compound, symmetry, system, functional, remark, result, expt.
(11-20) K2AlF6 surface, P-3m1, film thickness 11.2 Å, HSE06, "doubtful: a missing or small moment may come from starting with too little spin, or none", calculated electronic band gap 0.00 eV, -
Mg3Y3IrAgCu, P3, "neutral Ir on the Mg site (Ir_Mg), simulation box of 27 atoms", HISS, -, density of states within about 0.4 eV of the Fermi energy 0.567 states/eV per atom, -
(10-10) Mg2Pd3Sn surface, P-3m1, film thickness 3.9 Å, PET-OMat-S (machine-learned potential), -, specific surface energy 1.07 J/m², -
Ba2SrMgO, P4/mmm, "Y substituting for Ba, 1 in 12", r2SCAN, -, density of states within about 0.4 eV of the Fermi energy 0.729 states/eV per atom, -
VRh2Ga, P4/mmm, -, PET-OMat-S (machine-learned potential), -, ΔEf -0.53 eV atom⁻¹, -
Sn2PtS6, C2/m, -, optB88-vdW, -, calculated electronic band gap 1.23 eV, -
Cu2ZnI4, P-42m, "neutral vacant Zn site (Va_Zn), relative to the pure elements, supercell of 28 atoms", HSE06, doubtful: it includes the strain energy of another functional's geometry, ΔEf 3.25 eV, -
W4IrCuAl10, P4/mmm, "neutral Ir on the W site (Ir_W) (site 1 of 3), relative to the pure elements, supercell of 32 atoms", r2SCAN, -, ΔEf -1.07 eV, -
SrMg2PtGe, I4mm, "(100) surface, 4.4 Å film", SG4, -, specific surface energy 1.00 J/m², -
(110) HfZrMoIr surface, F-43m, film thickness 9.2 Å, r2SCAN, -, average nearest-neighbour interatomic distance 2.763 angstrom; z_max − z_min of the slab's atomic positions 6.960 angstrom; smallest interatomic separation 2.697 angstrom, -
Sr2Au6Ge3, P31m, "neutral vacant Au site (Va_Au) (10-fold site), relative to the pure elements, supercell of 33 atoms", r2SCAN+SOC, doubtful: it includes the strain energy of another functional's geometry, ΔEf 0.76 eV, -
(11-20) ordered Hf0.5Zr0.25Ti0.25N surface, P3m1, film thickness 7.7 Å, PBEsol, -, vacuum work function 3.87 eV, -
ScAlTa2O8, Cmmm, -, r2SCAN, -, ΔEf -3.29 eV atom⁻¹, -
ZrF4, Ccce, "freestanding sheet, N = 3 layers", HSE06+D3, -, calculated electronic band gap 7.90 eV, -
A15 Cr3Ir, -, "Mo on the Ir site (Mo_Ir), on 1 of 8 sublattice sites", HSE06, -, density of states within about 0.4 eV of the Fermi energy 0.879 states/eV per atom, -
Y3ScO6, R-3, "In on the Sc site (In_Sc) (site 1 of 2), on 1 of 4 sublattice sites", r2SCAN, -, ΔE_sub 5.26 eV, -
ZnIn6GeN8, Pm, "Cd on the In site (Cd_In) (site 6 of 6), on 1 of 12 sublattice sites", r2SCAN+D3(BJ)-ATM, doubtful, total spin moment per cell 0.156 μB; largest local magnetic moment (spin contribution) 0.058 μB, -
Hf5Ga3, P63/mcm, -, r2SCAN, -, a-axis lattice constant 7.942 angstrom; c-axis length 5.675 angstrom, "a = 7.96, c = 5.678 Å (powder X-ray diffraction)"
KAuCdSe2, P-1, "Ba on the K site (Ba_K), on 1 of 6 sublattice sites", HSE06, -, calculated largest energy gap near the Fermi level 1.978 eV; calculated HOMO-LUMO energy gap ΔEHL 0.000 eV, -
B31 NiSi, -, -, r2SCAN, -, a-axis lattice constant 5.089 angstrom; cell length b 3.361 angstrom; c-axis length 5.562 angstrom; density ρ 6.059 g/cm3; average nearest-neighbour interatomic distance 2.263 angstrom; smallest interatomic separation 2.263 angstrom, "a = 5.186, b = 3.331, c = 5.625 Å (powder X-ray diffraction, on the paper's own axes), density = 5.92 g/cm³ (orthorhombic, theoretical density)"
Ca2HgI4, R-3m, "freestanding sheet, N = 2 layers", HISS+SOC, -, EA 2.43 eV, -
YCu4Ga6, P-6m2, -, PBEsol, -, density of states within about 0.4 eV of the Fermi energy 0.311 states/eV per atom, -
CaNiAsN, P4/nmm, -, r2SCAN, -, V/N 14.8 Å^3/atom, -
SrRhO6I, P312, "(11-20) surface, 5.2 Å film", r2SCAN, -, E_vac − E_VBM 5.78 eV, -